Simulation summary

Compound; Symmetry; System; Method; Result; observed
Ta2VO6; #60; -; r²SCAN+U; atomic volume 11.6 Å³ per atom; Ta2VO6 (P42/mnm): volume = 11.05 Å³/atom (diffraction)
Cd2SnGeO6; #146; -; HSE; "calculated minimum vertical gap between the valence and conduction bands 3.12 eV; D_calc 7.01 g/cm³; decomposition energy ΔEd (compound minus competing phases) 42 meV/atom"; -
ZnCoS2(112); #115; -; GGA-PBEsol; E_vac − EF 5.26 eV; -
In4S3; #36; temperature: 600, bands: hse06, carriers: holes, doping: 19; r²SCAN's bands fitted to HSE06's (with spin-orbit coupling); Eg of the adopted band structure in HSE06 with spin-orbit interaction 0.99 eV; -